Calculated properties

When unstrained BeS (F-43m) is measured, the band gap is 5.5 eV. Within r2SCAN0, zinc-blende beryllium sulphide (uniaxially strained by +3% along [111], zero transverse strain) is found to have a calculated band-gap energy of 5.00 eV.
Within r2SCAN meta-GGA, antifluorite K2Se [Fm-3m] is found to have a calculated minimum direct band gap of 2.671 eV.
alpha-caesium bifluoride [I4/mcm, No. 140] was studied in DFT-LDA, where its volume equals 16.7 Å³ per atom.
Within DFT (PBEsol), ZnMgSSe [P3m1, No. 156] (at p = 6 GPa) (remark: without LO-TO splitting) is found to have a highest-frequency Γ mode without LO–TO splitting of 397 cm^-1.
AlGa2P2N [I-4m2, No. 119] was studied in PET-OMat-S (machine-learned potential), where its frequency of the lowest Γ-point optical mode (negative values denote imaginary frequencies) equals 114.9 cm^-1.
Within DFT (PBEsol), TiZrN2 [R3m, No. 160] is found to have a density of states within about 0.2 eV of the Fermi energy of 0.407 states/eV per atom, an average Fermi velocity of 4.373 10⁵ m/s, a directionally averaged bare plasma frequency of 4.238 eV, a basal-plane Drude plasma energy ħω_p of 4.319 eV, a c-axis Drude plasma frequency of 4.073 eV and a ⟨ρλ⟩ (orientational average) of 13.19 10⁻¹⁶ Ω m².
Cu2AgNi [P4/mmm, No. 123] was studied in AM05, where its ΔHf equals 0.17 eV/atom.
As measured, unstrained FeSe2 (Pnnm) has a volume of 16.61 Å³/atom (diffraction). Within PET-MAD-S 1.6 (machine-learned potential), marcasite-type iron diselenide [Pnnm, No. 58] ((100)-plane biaxial strain: +1.2%) is found to have a volume of 16.8 Å³ per atom.
Measurements on Mg2SrSb2 (P-3m1) find a volume of 29.96 Å³/atom (diffraction). Mg2SrSb2 [C2/m, No. 12] was studied in PET-OMAD-S (machine-learned potential), where its volume equals 29.5 Å³ per atom.
B2 MgLi [Pm-3m, No. 221] was studied in r2SCAN meta-GGA, where its λep equals 0.316 and its mean free path le of conduction electrons at 300 K equals 16.61 nm.
Within DFT (PBEsol), GeSi2 [P3m1] is found to have a volume of 20.8 Å³ per atom.
As measured, unstrained GaAs (F-43m) has a hole mobility of 450 cm²/(V s) (295 K, Hall mobility). As measured, unstrained GaAs (zinc blende, F-43m) has an electron mobility of 0.85 m²/(V s) (298 K). Within PBEsol on HSE06 bands+SOC, zinc-blende GaAs [F-43m] (-3% biaxial strain in the (001) plane) is found to have a 300 K electron mobility averaged over x, y and z of 7308 cm²/(V s), an electron mobility at 300 K averaged over directions in the strained plane of 7504 cm²/(V s), an electron drift mobility at 300 K, perpendicular to the strain plane of 6916 cm²/(V s), a hole mobility μh at 300 K (averaged over directions) of 1073 cm²/(V s), a ⟨μh⟩ in the strained plane (300 K) of 1260 cm²/(V s) and a μh,⊥ (⊥ to strained plane, T = 300 K) of 700.8 cm²/(V s).
In the lab, BN (hexagonal (layered), P63/mmc) shows a smallest direct gap of 6.42 eV (film, 300 K, photocurrent excitation spectroscopy). Within DFT-LDA, boron nitride [Fmm2, No. 42] is found to have a calculated minimum direct band gap of 4.452 eV.
B2NP [P-4m2] (-1% biaxial strain in the (001) plane) was studied in DFT-LDA, where its calculated band-gap energy equals 1.10 eV.
Measurements on LaS (Fm-3m) find a volume of 24.24 Å³/atom (diffraction). LaS [P63/mmc] was studied in DFT-LDA, where its volume equals 24.6 Å³ per atom.
In the lab, unstrained Li3P (P63/mmc) shows a volume of 14.63 Å³/atom (167 K, diffraction). hexagonal trilithium phosphide ((0001)-plane biaxial strain: +1%) was studied in DFT (PBEsol) (remark: doubtful), where its volume equals 14.6 Å³ per atom.